Calculated properties

According to r2SCAN+rVV10, Pb₂AlNbO₆ (Pmm2) has a volume per atom of 12.2 Å^3/atom.
At the DFT-LDA level, Heusler YCu₂In shows a volume per atom of 16.8 Å^3/atom. When it is measured, the volume is 17.98 Å³/atom (diffraction).
According to SCAN, MgYNiCu (F4̄3m) has a volume per atom of 17.2 Å^3/atom.
At the MACE-MPA-0 (machine-learned potential) level, BeZnSe2 (Pna21) (at 6 GPa) shows a volume per atom of 19.1 Å^3/atom.
According to SCAN+rVV10, ScPd2In2 (P-3m1) has a volume per atom of 19.5 Å^3/atom.
At the HSE level, NbAgCo₃Ni (R3m) (remark: doubtful: the cells may be in different spin or electronic states, so their differences needn't come from the stated change) shows a volume per atom of 13.3 Å^3/atom.
According to r2SCAN+SOC, SrZnSi₃ (I4mm) has a volume per atom of 19.3 Å^3/atom.
According to GGA-PBEsol, Sr4As2HBr (R-3m) has a volume per atom of 29.0 Å^3/atom.
At the rVV10 level, VIr₃ (Pm3̄m) shows a volume per atom of 14.4 Å^3/atom. When it is measured, the volume is 13.85 Å³/atom (diffraction).
At the rSCAN level, TaNbCN (P3̄m1) shows a volume per atom of 11.3 Å^3/atom.
At the r²SCAN level, Cd₂SnS₂Te (P3m1) shows a volume per atom of 24.1 Å^3/atom.
At the r²SCAN level, Hf₂N₂S (P3̄m1) (at p = 6 GPa) shows a volume per atom of 13.7 Å^3/atom.